Formula & Space group & Theory & F ion's valence in the Hubbard-I limit & Energy to bring an electron from the filled bands into the f shell, in the Hubbard-I limit [eV] \\
\hline
rhombohedral Pr$_3$TmO$_6$ & R-3, rhombohedral & the Hubbard-I limit (on PBEsol, with multiplets scaled to measurement) & 3 & 5.5 \\
perovskite-type EuRh$_3$B & - & the Hubbard-I limit (on PBEsol, with multiplets scaled to measurement) & 3 & 1.2 \\